DFT results

Task: estimate the mTASK result for the point defect P(S) (site 2 of 3) in W3NbS3Se5 in Pm (1 in 6).
Answer: DOS within ~0.4 eV of EF 0.315 states/eV per atom

Q: What does MVS give for the (100) surface of La2Ru2Al intermetallic in Immm (6.0 Å film)?
A: The E_vac − EF is 2.91 eV.

Task: estimate the PBEsol0 result for Cl substituting for Br in rock-salt AgBr in Fm-3m (1 in 16).
Answer: calculated maximum bandgap in the neighbourhood of the Fermi energy 2.514 eV and calculated energy gap between occupied and unoccupied states 2.514 eV
As measured, undoped AgBr (Fm-3m) has a band gap of 2.71 eV.

Q: What does DFT (r2SCAN) give for the (101) surface of CaLaCo4P4 in P4/mmm (14.2 Å film)?
A: The ⟨dNN⟩ is 2.331 Å, the slab thickness between the outermost nuclei is 13.41 Å and the minimum nearest-neighbour distance is 2.087 Å.

Task: estimate the PBEsol+DMFT result for the point defect Si(Al) (site 1 of 2) in dialuminium titanium pentaoxide (Al2TiO5) in Cmc2_1 (1 in 12).
Answer: largest long-lived d-shell local moment in the paramagnetic state 0.944 Bohr magnetons and maximum instantaneous local moment of a d shell 1.397 Bohr magnetons

Task: estimate the WC result for RuSc6TeSe in P-6.
Answer: DOS within ~0.4 eV of EF 0.999 states/eV per atom

Q: What does hybrid DFT (HSE06) give for AgSr2O2Br(11-20) surface in R-3m (8.0 Å film)?
A: The EA is 1.46 eV.

Q: What does rev-vdW-DF2 give for Li substituting for Mg in Mg2Pt9Ag in P4/mmm (1 in 4)?
A: The DOS within ~0.4 eV of EF is 0.780 states/eV per atom.

Q: What does hybrid DFT (HSE06) give for the point defect Sr(K) (next to 4 F and 2 H) in K2HF in P4/mmm (1 in 16)?
A: The calculated maximum bandgap in the neighbourhood of the Fermi energy is 4.688 eV and the calculated energy gap between occupied and unoccupied states is 0.000 eV.

Task: estimate the DFT (PBEsol) result for the (11-20) surface of LaAuAs in P3m1 (4.4 Å film).
Answer: surface formation energy 1.01 J m-2

Q: What does N12 give for the neutral point defect O(i) in Ga2MnWO8 (gallium manganese tungsten oxide) in Cmmm (24-atom cell, from the pure elements) (remark: doubtful: it includes the strain energy of another functional's geometry)?
A: The formation enthalpy is 2.20 eV.

Task: estimate the DFT (PBEsol) result for the point defect Pd(Nb) in niobium(II) sulfide (NbS) in P-3m1 (1 in 18).
Answer: substitutional energy 1.42 eV

Task: estimate the hybrid DFT (HSE06) result for Ir substituting for Cd in CdP2 in Pna21 (1 in 16) (remark: doubtful: it includes the strain energy of another functional's geometry).
Answer: substitutional energy 1.39 eV

Task: estimate the hybrid DFT (HSE06) result for Se substituting for B in AlB2-type MnB2 in P6/mmm (1 in 16).
Answer: DOS within ~0.4 eV of EF 0.184 states/eV per atom, electron spin polarization in an energy window around EF 0.19 %, net spin magnetisation per cell 1.162 Bohr magnetons and maximum spin magnetic moment on a single atom 4.104 Bohr magnetons

Q: What does PBEsol+D3(BJ) give for Mg2Ca7SN5 in P1 (far pair)?
A: The calculated maximum bandgap in the neighbourhood of the Fermi energy is 0.796 eV and the calculated energy gap between occupied and unoccupied states is 0.400 eV.

Q: What does DFT (PBEsol) give for the (100) surface of Ca3Rh intermetallic in Pnma (7.6 Å film) (remark: doubtful)?
A: The DOS within ~0.2 eV of EF is 0.649 states/eV per atom.

Q: What does DFT (PBEsol) give for a neutral O vacancy (site 1 of 3) in Ni5O8 in C2/m (26-atom cell) (remark: not the ground state; doubtful: the moment doesn't fit the electron count, so bands are partly filled on this k-mesh)?
A: The DOS within ~0.4 eV of EF is 0.563 states/eV per atom, the electron spin polarization in an energy window around EF is -2.34 %, the net spin magnetisation per cell is 3.829 Bohr magnetons and the maximum spin magnetic moment on a single atom is 1.204 Bohr magnetons.

Task: estimate the DFT (r2SCAN) result for the (010) surface of ScZrZn2 intermetallic in Cmcm (14.0 Å film).
Answer: DOS within ~0.2 eV of EF 0.836 states/eV per atom

Q: What does hybrid DFT (HSE06) give for Ba3SrNb2O9 in P-3m1?
A: The calculated maximum bandgap in the neighbourhood of the Fermi energy is 4.448 eV and the calculated energy gap between occupied and unoccupied states is 4.448 eV.

Q: What does DFT (r2SCAN) give for the point defect Sb(Ti) in trititanium aluminide (Ti3Al) in P6_3/mmc (1 in 18)?
A: The substitutional energy is -0.15 eV.

Task: estimate the hybrid DFT (HSE06) result for the neutral point defect In(Cu) in IrCuIn4 intermetallic in P4/mmm (24-atom cell, from the pure elements) (remark: doubtful: it includes the strain energy of another functional's geometry).
Answer: formation enthalpy 0.66 eV

Task: estimate the SOGGA result for the point defect As(Sn) (site 3 of 3) in AuCu7Sn8 intermetallic in P2/m (1 in 16) (remark: doubtful: it includes the strain energy of another functional's geometry).
Answer: substitutional energy 0.42 eV

Q: What does PET-MAD-S 1.6+D3(BJ) (machine-learned potential) give for the point defect Si(Ge) in stannite copper cadmium germanium sulfide (1 in 4)?
A: The substitutional energy is -0.93 eV.

Task: estimate the hybrid DFT (HSE06) result for Li substituting for Ta in Ta2VO6 in P42/mnm (1 in 8) (remark: not the ground state).
Answer: calculated energy gap between occupied and unoccupied states 1.781 eV, net spin magnetisation per cell 8 Bohr magnetons and maximum spin magnetic moment on a single atom 1.657 Bohr magnetons